Calculated properties

We ran DFT-r2SCAN on melilite-type Ba$_2$CuGe$_2$O$_7$ and found that its calculated band gap is 1.04 eV.
We ran optB88-vdW on rhombohedral BaCuGe$_2$ (space group R$\bar{3}$m) and found that its density of states within about 0.2 eV of the Fermi level is 0.364 states/eV per atom and its mean Fermi velocity is 6.392 10⁵ m/s.
As measured, unstrained ZnGeAs2 (I-42d) has a band gap of 1.15 eV. When chalcopyrite zinc germanium diarsenide ((100) biaxial strain, ε = +1%) is calculated with AM05 (remark: doubtful: the gap is so narrow that the bands may be crossed or inverted), the calculated band gap is 0.14 eV.
When YRhH6 (space group R-3m) (-2% uniaxial strain along [0001]) is calculated with PBE0, the calculated band gap is 2.65 eV.